Computed values

Calculations on the (1 0 0) surface plane of tetragonal Na₂CdTiO₄ in I-4 (12.7 Å thick) with r²SCAN yield an ionization energy of 6.09 eV.

Calculations on 4H-SiC with PBEsol yield a volume of 10.4 Å³/atom. In the lab, SiC (R3m) shows a volume of 10.33 Å³/atom (diffraction).

With r²SCAN, we obtain for monoclinic Y₂Ta₂C₃ in C2/m an energy of formation of -0.67 eV/atom.

Calculations on the (1 0 1) surface plane of tetragonal V₂MoRu₃ in P4/mmm (11.1 Å thick) with SOGGA (remark: doubtful: it includes the strain energy of another functional's geometry) yield a surface energy of 3.02 J/m2.